Simulation summary

At the DFT-r2SCAN level, a neutral vacancy on the aluminum sublattice (4-fold site) in La2Zn5Al3 (#115) (40-atom cell) shows a density of states within about 0.4 eV of the Fermi energy of 0.468 states/eV per atom.
At the DFT-r2SCAN level, lithium substituting for tantalum in D022 tantalum trialuminide (#139) (1 in 9) shows a density of states within about 0.4 eV of the Fermi energy of 0.191 states/eV per atom.
According to DFT-r2SCAN, the (110) surface plane of Rh5NiAl4 (#123) (6.3 Å film) has a vacuum work function of 4.8 eV.
At the DFT-r2SCAN level, silicon substituting for aluminum (next to 1 Ir, 1 Ni and 6 Rh) in IrRh2Ni2Al5 (#160) (20% Si) shows a length of lattice vector a of 4.147 Å, a c lattice constant of 25.38 Å, a mean dopant–neighbour distance over the 8 closest atoms of 2.501 Å and a per-atom volume change ΔV/V0 of -1.278 %.
According to TM, the (0001) surface plane of Au2Sb (#194) (12.8 Å film) has a γ_surf of 1.4 J/m2.
According to DFT-PBEsol, the (010) surface plane of triiron boride (#62) (16.3 Å film) has a calculated energy band gap of 0.0 eV.
At the DFT-r2SCAN level, NiAl8 (#139) shows a length of lattice vector a of 8.317 Å and a c lattice constant of 3.905 Å.
At the DFT-r2SCAN level, Na substituting for Mg in Ba2MgAl2As4 (P-1) (1 in 4) shows a length of lattice vector a of 4.112 Å, a cell length b of 7.534 Å, a c lattice constant of 8.238 Å, a mean dopant–neighbour distance over the 4 closest atoms of 2.912 Å and a per-atom volume change ΔV/V0 of 0.763 %.
At the DFT-PBEsol level, Sc substituting for Zn in Cu2ZnSiS4 (Pmn21) (1 in 4) shows a net spin magnetization integrated over the cell of 0.926 μ_B and a maximum site-projected spin moment of 0.398 μ_B.
At the DFT-r2SCAN level, gallium substituting for germanium in CuInGeO4 (#9) (1 in 4) shows a substitution energy E_sub of -0.5 eV.
According to PBE0-1/3, ordered Hf0.25Zr0.75Se2 (#166) (remark: doubtful: it includes the strain energy of another functional's geometry) has an alloy formation enthalpy from the R-3m parent compounds ZrSe2 and HfSe2 of 0.454 meV per atom.
At the DFT-HSE06 level, the (11-20) surface plane of Ag5Al3 (#160) (4.4 Å film) shows a density of states within about 0.2 eV of the Fermi energy of 0.423 states/eV per atom.
According to DFT-HSE06, the (11-20) surface plane of Sc4Au3In (#166) (12.0 Å film) has a vacuum work function of 3.8 eV.
At the r²SCAN+rVV10 level, the (110) surface of Mn3Co (Fm-3m) (4.0 Å film) shows a calculated energy band gap of 0.0 eV.
At the DFT-PBEsol level, the (100) surface plane of CsRbPdSe2 (#44) (7.6 Å film) shows an electron affinity of 2.4 eV.
In the lab, undoped Sb2SeTe2 (alloy, R-3m) shows a band gap of 0.42 eV (98 K, FTIR). According to HSE06+D3(BJ), Cl substituting for Se (6-fold site) in Sb2SeTe2 (P-1) (1 in 6) has a calculated largest spacing between adjacent energy levels near the Fermi level of 0.284 eV and a calculated gap between the highest occupied and lowest unoccupied levels of 0.000 eV.
According to DFT-r2SCAN, the (101) surface plane of CaPd4Sn2 (#140) (8.7 Å film) has a density of states within about 0.2 eV of the Fermi energy of 0.412 states/eV per atom.
At the DFT-r2SCAN level, the (10-11) surface plane of D019 trititanium aluminide (10.1 Å film) shows an avg. NN distance rNN of 2.753 Å, a slab thickness d between the centres of the outermost atoms of 9.435 Å and a shortest nearest-neighbor distance of 2.700 Å.
At the DFT-r2SCAN level, the (010) surface plane of Al2B2N3As (#8) (5.3 Å film) shows an ionization energy of 5.4 eV.
At the DFT-PBEsol level, ordered Ba0.5Ca0.5AgAs (#164) shows a calculated gap between the highest occupied and lowest unoccupied levels of 0.000 eV.
At the mBEEF level, the (010) surface plane of ordered AlP0.6As0.4 (#8) (5.9 Å film) shows a calculated minimum direct energy gap of 0.889 eV.
According to r²SCAN+rVV10, germanium substituting for vanadium in cubic hafnium pyrovanadate (#205) (1 in 8) has a substitution energy E_sub of 5.4 eV.
When undoped Cu2CdSiS4 (Pmn21) is measured, the band gap is 2.52 eV (powder, UV/Vis/NIR diffuse reflectance). According to DFT-HSE06, V substituting for Si in Cu2CdSiS4 (Pmn21) (1 in 4) (remark: doubtful) has a calculated largest spacing between adjacent energy levels near the Fermi level of 1.273 eV.
At the SevenNet-l3i5 (machine-learned potential) level, Mg5Pd4Sn (P4/mmm) shows an average volume per atom of 18 Å³ per atom.
According to r²SCAN+D3(BJ), a neutral vacancy on the tantalum sublattice in Hf3TaN4 (#25) (32-atom cell) has a density of states within about 0.4 eV of the Fermi energy of 0.264 states/eV per atom.
At the DFT-PBEsol level, the (001) surface of PtNi2 (I41/amd) (11.0 Å film) shows an avg. NN distance rNN of 2.499 Å, a slab thickness d between the centres of the outermost atoms of 9.034 Å and a shortest nearest-neighbor distance of 2.457 Å.
According to DFT-PBEsol, LaCoBC (P4/nmm) has a length of lattice vector a of 3.716 Å, a c lattice constant of 7.664 Å, a density of 6.925 g/cc, an avg. NN distance rNN of 1.948 Å and a shortest nearest-neighbor distance of 1.521 Å.
At the r²SCAN+SOC level, Mo substituting for Ti (site 3 of 3) in Ti3W3Al2C4 (P3m1) (11.1% Mo) shows a density of states within about 0.4 eV of the Fermi energy of 0.431 states/eV per atom.
According to DFT-PBEsol, the (001) surface of MnCo5Ga6 (Immm) (18.0 Å film) has a density of states within about 0.2 eV of the Fermi energy of 0.592 states/eV per atom, a spin polarization ratio near the Fermi energy of -22.38 % and a maximum site-projected spin moment of 2.865 μ_B.
At the mBEEF level, the (11-20) surface plane of niobium gallium carbide (#166) (9.4 Å film) (remark: doubtful: it includes the strain energy of another functional's geometry) shows a γ_surf of 2.3 J/m2.
According to DFT (LDA), InSn5O3F3Br3 (#1) (middle pair) (remark: doubtful: it includes the strain energy of another functional's geometry) has a pairwise interaction energy ΔE_int (positive = repulsive) of -0.405 eV.
At the MS-PBEl level, CaMgLa4Se3S3 (#10) shows an average volume per atom of 26 Å³ per atom.